Computed values

formula; symmetry; system; theory; remark; result; measured
Pd1 Pt3 Te8; R3̄m, no. 166; -; r²SCAN+D3(BJ); -; V/N 26.8 Å3/atom; -
In1 La1 Mg2 Si1; I4mm, no. 107; -; PET-MAD-S 1.6 (machine-learned potential); without LO-TO splitting; highest optical phonon frequency at Γ 307 cm^-1; -
AuS; Fm-3m; -; vdW-DF3-opt2; -; V/N 17.9 Å3/atom; -
Co1 Mn7; Fm3̄m, no. 225; -; DFT (r2SCAN); "not the ground state; doubtful"; enthalpy of formation 0.48 eV atom⁻¹; -
As1 Ga2 P1; P3̄m1, no. 164; constrained to the Al₂PAs lattice; hybrid DFT (HSE06); -; theoretical electronic band gap 0.00 eV; unstrained GaP0.5As0.5 (alloy, F-43m): band gap = 2.05 eV
SnGeS3; -; sheet, +3% biaxial strain in its plane; HSE06@PBE; -; theoretical electronic band gap 2.78 eV; -
scheelite yttrium orthoniobate; -; (001)-plane biaxial strain: +2%, cell clamped out of plane; DFT (PBEsol); -; "onset energy of strong light absorption (abs. coeff. 10/μm) 4.211 eV; spectral reflectance at 589 nm 16.68 %; n at 589 nm 2.381; optical extinction coefficient at a wavelength of 589 nm 0.000; n at 193 nm 2.584; optical extinction coefficient at a wavelength of 193 nm 0.934"; -
Ga1 Pu1; P4/mmm, no. 123; -; WC; not the ground state; total magnetic moment per atom 2.64 μB/atom; -
Mg3Cd2HgTe6; Cm; -; vdW-DF2; -; average electron effective mass 0.09 mₑ; -
As4 La1 Sc3 Se4; Pm, no. 6; -; SCAN; doubtful: it includes the strain energy of another functional's geometry; enthalpy of formation -1.42 eV atom⁻¹; -
Rb2K2AgAuP2; Pm; -1.5% biaxial strain in the (010) plane; N12; -; theoretical electronic band gap 1.15 eV; -
S4 Se6 Sn5; P3m1, no. 156; -; HSE06+D3(BJ); doubtful: it includes the strain energy of another functional's geometry; enthalpy of formation -0.49 eV atom⁻¹; -
β-berlinite (aluminum orthophosphate); -; biaxial ε∥ = -1%, (0001) plane; DFT (PBEsol); -; V/N 14.3 Å3/atom; unstrained AlPO4 (P3121): volume = 12.86 Å³/atom (diffraction)
Nb3 Pd2 Si4 Ta1; Cm, no. 8; -; hybrid DFT (HSE06); -; DOS near EF (about ±0.2 eV) 0.223 states/eV per atom; -
cadmium pyrosulfate; P1̄, no. 2; -; DFT (PBEsol); -; "a-axis lattice constant 5.186 angstrom; unit-cell parameter b 7.138 angstrom; lattice constant c 8.836 angstrom; ρ 3.056 g/cm3; average nearest-neighbor distance 1.551 angstrom"; -
Hf1 Li4 Zn1; F4̄3m, no. 216; -; SOGGA; -; DOS near EF (about ±0.2 eV) 0.358 states/eV per atom; -
Al3 In1 N1 P3; Pmm2, no. 25; -; DFT (PBEsol); -; theoretical electronic band gap 0.90 eV; -
Ge2 S3 Se3 Sn1; P3m1, no. 156; -; r²SCAN+rVV10; -; V/N 22.5 Å3/atom; -
Hf2 O6 Pb1 Sr1; Imm2, no. 44; biaxial ε∥ = -0.75%, (100) plane; hybrid DFT (HSE06); -; "onset energy of strong light absorption (abs. coeff. 10/μm) 5.065 eV; spectral reflectance at 589 nm 12.93 %; n at 589 nm 2.123; optical extinction coefficient at a wavelength of 589 nm 0.000; n at 193 nm 2.899; optical extinction coefficient at a wavelength of 193 nm 0.770"; -
Co7 Ni2; Immm, no. 71; -; DFT (r2SCAN); -; V/N 10.7 Å3/atom; -
IrMn; P4/mmm; +0.5% biaxial strain in the (001) plane; PBEsol+DMFT; -; "largest long-lived d-shell local moment in the paramagnetic state 1.937 μB; instantaneous d-shell moment (maximum over sites) 2.708 μB; effective mass enhancement 3.920"; -
Hf1 S8 Sn1 Ti2; P3m1, no. 156; -; B3PW91; -; theoretical electronic band gap 1.54 eV; -
zirconium tritelluride; P4/mmm, no. 123; -; MACE-MPA-0 (machine-learned potential); -; enthalpy of formation -0.17 eV atom⁻¹; -
Cu1 Fe3 O1; Pm3̄m, no. 221; -; DFT (PBEsol); -; total magnetic moment per atom 1.36 μB/atom; -